Calculated properties

Cu2ZnSnS4 (I-42m) by HSEsol => mean atomic volume 19 Å³/atom; vs measured: Cu2ZnSnS4 (I-4): volume 20.02 Å³/atom (293 K, diffraction)
Cd5Hg2ZnS8 (P1), neutral Hg-on-Cd antisite (site 4 of 5), 32-atom cell by HISS => theoretical largest energy gap near the Fermi level 2.087 eV, theoretical HOMO-LUMO energy gap ΔE_HL 2.087 eV
Sr3Ir2Ga4 (C2/m), (010)-oriented surface, 8.9 Å film by HSE12s => density of states within about 0.2 eV of the Fermi energy 0.496 states/eV per atom
Ca6Sn2NF (I4/mmm), germanium substituting for tin, 1 in 6 by GW (G₀W₀@r2SCAN) => theoretical largest energy gap near the Fermi level 0.950 eV, theoretical HOMO-LUMO energy gap ΔE_HL 0.950 eV
Th2S2SeH2, As substituting for Se in a sheet, 1 in 4 by r²SCAN => unit-cell edge length a 4.052 angstrom, thickness d from the bottommost to the topmost atom 7.237 angstrom, average nearest-neighbor distance at the 12-coordinate dopant site 3.087 angstrom, relative variation of the area per atom 0.939 %
Rh3Cu (P-6m2) by PET-MAD-S 1.6 (machine-learned potential) => C44 72.09 GPa, Poisson's ratio from the Hill-averaged bulk and shear moduli 0.314, longitudinal wave velocity of the polycrystalline aggregate 5.494 km s⁻¹, aggregate shear-wave velocity V_S 2.861 km s⁻¹, Debye characteristic temperature from elastic data 401.5 K
Ba2CoB2O6 (C2/m) by GGA-PBEsol (remark: not the ground state) => formation enthalpy -2.4 eV atom⁻¹
BaBi2F12 (P-1), sheet, 1 layer by PBEsol+D3(BJ) (remark: doubtful) => m_h* (harmonic average over directions) 6.914 m_0